* NaDyO₂ in No. 141: r2SCAN+rVV10 (remark: 4f levels left out) theoretical band gap 4.90 eV
* BiAsTe₃ in No. 12: r2SCAN+rVV10 formation energy -0.11 eV per atom
* Li₁₀Ca₂Te₃Se₄ in No. 164: r2SCAN+rVV10 net magnetic moment 0.00 μB per atom
* Sr₇CrTa₄V₄O₂₄ in No. 16: r2SCAN+U largest atomic moment 3.28 μB, magnetisation 0.00 T, lead of parallel spins over the best other order -8 meV per magnetic atom
* Sm₃BCN₄ in No. 44: r²SCAN bulk modulus 167 GPa
* Na₂Ba₃HgAs₂S₂ in No. 164: r²SCAN net magnetic moment 0.00 μB per atom
* Lu₇AgGe₄O₂₀ in No. 1: r²SCAN formation energy -2.80 eV per atom
* W₃Se₄S₂ in No. 63: HSE06+D3 net magnetic moment 0.00 μB per atom
* Ta₁₇Se₄S₃ in No. 6: r²SCAN volume 18.2 Å³ per atom
* CaPr₂Sc₂O₇ in No. 36: r2SCAN+rVV10 (remark: 4f levels left out) theoretical band gap 4.56 eV
* Ca10V6O25 in P1: r²SCAN net magnetic moment 0.00 μB per atom
* La₂Pt₄In₃ in No. 64: r²SCAN net magnetic moment 0.00 μB per atom
* Ta₆Nb₂PbSnB₈ in No. 44: r²SCAN volume 13.1 Å³ per atom
* (101̄1)-oriented InNbO₃ surface in No. 160: r²SCAN surface energy 0.40 J/m²
* AlO(OH) in No. 11: r2SCAN+rVV10 shear modulus 72 GPa, Young's modulus 183 GPa [expt.: AlO(OH) (Pmn21): shear modulus = 145.2 GPa (single crystal, Brillouin scattering)]
* CuAlF₄ in No. 14: r²SCAN formation energy -2.91 eV per atom
* YMg2Pd3 in Cmmm: r²SCAN net magnetic moment 0.00 μB per atom
* Ca₈PtGe₁₅O₄₀ in No. 3, gap: own, wavelength: 589, thickness: 500: r2SCAN with independent particles and r2SCANh's gap, at 589 nm refractive index at 589 nm, if that lies below the direct gap 1.92, birefringence at 589 nm, if that lies below the direct gap 0.086
* PON in I212121: r²SCAN volume 12.4 Å³ per atom
* (001)-oriented wurtzite-derived Mg₂SbN₃ surface: r²SCAN (remark: may be polar) surface energy 1.68 J/m²
* CuHgBe₂AlTe₅ in No. 21: r²SCAN bulk modulus 54 GPa
* InAl₂P₃ in No. 36: r²SCAN shear modulus 44 GPa, Young's modulus 113 GPa
* Pb₂Ac₂O₇ in No. 4: r2SCAN+rVV10 net magnetic moment 0.00 μB per atom
* Ba₂SiS₄ in No. 11: HSE theoretical least direct gap 4.16 eV
* ScRhV₂O₈ in No. 12: r2SCAN+U bulk modulus 98 GPa
* (001)-oriented Mg₂Cd₃TeSe₄ surface in No. 119: r2SCAN+rVV10 surface energy 0.57 J/m²
* NaAg in No. 225: r2SCAN+rVV10 formation energy 0.36 eV per atom
* Ru2NbAl in Fm-3m: r²SCAN bulk modulus 248 GPa
* RbLiNb₂O₄ in No. 164: r²SCAN bulk modulus 156 GPa
* (111)-oriented HfGe₅₃ surface in No. 216: r²SCAN (remark: may be polar) surface energy 1.07 J/m²
* CuMgTeSe₃O₁₀ in No. 1: r2SCAN+U+rVV10 shear modulus 21 GPa, Young's modulus 52 GPa
* Gd₇LuSi₆O₂₄ in No. 146: r2SCAN+U, at the excited state's structure depth of Ce³⁺'s 5d level below the conduction band 0.73 eV